Simulation summary

Q: What does r2SCAN+rVV10 give for orthorhombic Ga$_3$AlPBi$_2$As (space group Pmm2) (remark: doubtful: it includes the strain energy of another functional's geometry)?
A: The ΔH$_{mix}$ relative to Ga$_3$AlPAs$_3$ (Pmm2) and Ga$_3$AlPBi$_3$ (Pmm2) is 57.59 meV atom⁻¹.

Task: estimate the PBEsol result for tetragonal Pd$_2$SSe (space group P$\bar{4}$m2).
Answer: mean atomic volume 19.8 Å3/atom

Q: What does MS2 give for monoclinic CaSrO$_4$ (space group P2/c)?
A: The m$_e$* is 1.06 mₑ.

Task: estimate the TM result for rhombohedral LaBaNO (space group R3m) (+1.5% equibiaxial strain in (10$\bar{1}$0), other strain components zero).
Answer: calculated E$_g$^dir 0.977 eV

Task: estimate the PBEsol result for rhombohedral GaCu$_3$Sc$_2$ (space group R$\bar{3}$m).
Answer: frequency of the lowest Γ-point optical mode (negative values denote imaginary frequencies) 110.1 1/cm

Q: What does PBEsol give for orthorhombic RuZr$_3$ (space group Immm)?
A: The K$_0$ is 125 GPa.

Q: What does PBEsol give for tetragonal In$_5$P$_3$Sb$_2$ (space group I$\bar{4}$m2) (remark: without LO-TO splitting)?
A: The top zone-centre optical mode is 298 1/cm.

Q: What does r²SCAN give for orthorhombic GaIn$_2$N$_3$ (space group Cmc2$_1$) (remark: without LO-TO splitting)?
A: The top zone-centre optical mode is 655 1/cm.

Q: What does PBEsol give for TaV (space group P4/mmm) (3 + 3 superlattice)?
A: The mean atomic volume is 15.4 Å3/atom.

Q: What does PBEsol give for triclinic Cu$_2$SrSiS$_3$Se (space group P1) (+1.6% equibiaxial strain in (001), other strain components zero)?
A: The ΔE vs. the undeformed cell is 4.701 meV atom⁻¹ and the average in-plane stress (tensile positive) is 2.237 GPa.

Q: What does SevenNet-l3i5 (machine-learned potential) give for trigonal Bi$_2$SrS$_6$ (space group P$\bar{3}$1m) (-1% axial strain in the [1$\bar{1}$00] direction)?
A: The mean atomic volume is 28.4 Å3/atom.

Task: estimate the r²SCAN result for rhombohedral In$_3$VZr$_2$ (space group R$\bar{3}$m) (in the Zr$_2$VAl$_3$ lattice).
Answer: average nearest-neighbor distance 2.803 Å and mean bond length between the In site and its 6 nearest neighbours 2.657 Å

Q: What does PBEsol give for trigonal Mn$_2$SrSb$_2$ (space group P$\bar{3}$m1) ((0001) in-plane biaxial strain of +2%) (remark: not the ground state)?
A: The density of states within about 0.2 eV of the Fermi energy is 1.283 states/eV per atom, the degree of spin polarisation around E$_F$ is -52.01 %, the largest atomic spin magnetic moment is 3.439 μ_B, the ΔE vs. the undeformed cell is 5.009 meV atom⁻¹ and the average in-plane stress (tensile positive) is 1.130 GPa.

Q: What does GW (G₀W₀@HSE06) give for monoclinic Al$_2$RbKS$_4$ (space group Pm)?
A: The calculated E$_g$^dir is 5.532 eV.

Task: estimate the r²SCAN result for tetragonal LuSbO$_4$ (space group I4$_1$/a) (remark: without LO-TO splitting).
Answer: top zone-centre optical mode 740 1/cm

Task: estimate the PBEsol result for monoclinic PtBiIn$_3$ (space group Cm).
Answer: density of states within about 0.4 eV of the Fermi energy 0.433 states/eV per atom and maximum phonon frequency at Γ (simulation cell) 157.7 1/cm

Q: What does PBEsol+DMFT give for Pb2ZrNbO6 (space group R3m)?
A: The calculated band gap is 0.00 eV.

Q: What does LAK give for tetragonal Al$_5$Cu$_4$Ir (space group P4/m)?
A: The density of states within about 0.2 eV of the Fermi energy is 0.238 states/eV per atom.

Task: estimate the HSE06 result for orthorhombic NiRuLa (space group Imma).
Answer: density of states within about 0.2 eV of the Fermi energy 0.522 states/eV per atom

Q: What does rev-vdW-DF2 give for trigonal MoVNb (space group P3m1)?
A: The mean atomic volume is 15.7 Å3/atom.

Q: What does LMBJ give for monoclinic Ga$_2$InPAs$_2$ (space group Cm)?
A: The m$_e$* is 0.10 mₑ.

Q: What does rev-vdW-DF2 give for monoclinic VLi$_5$O$_5$ (space group C2/m) (remark: doubtful)?
A: The directionally averaged hole effective mass (harmonic mean) is 1.509 mₑ.

Q: What does HSE03 give for L10 NiFe (space group P4/mmm) (+1% biaxial strain in the (110) plane)?
A: The mean atomic volume is 12.1 Å3/atom.
As measured, unstrained NiFe (P4/mmm) has a volume of 11.49 Å³/atom (diffraction).

Task: estimate the r²SCAN result for Al2BPAs2 (space group P3m1) (-1% biaxial strain in the (0001) plane).
Answer: out-of-plane strain ε$_⊥$ for the (0001) orientation 0.424 %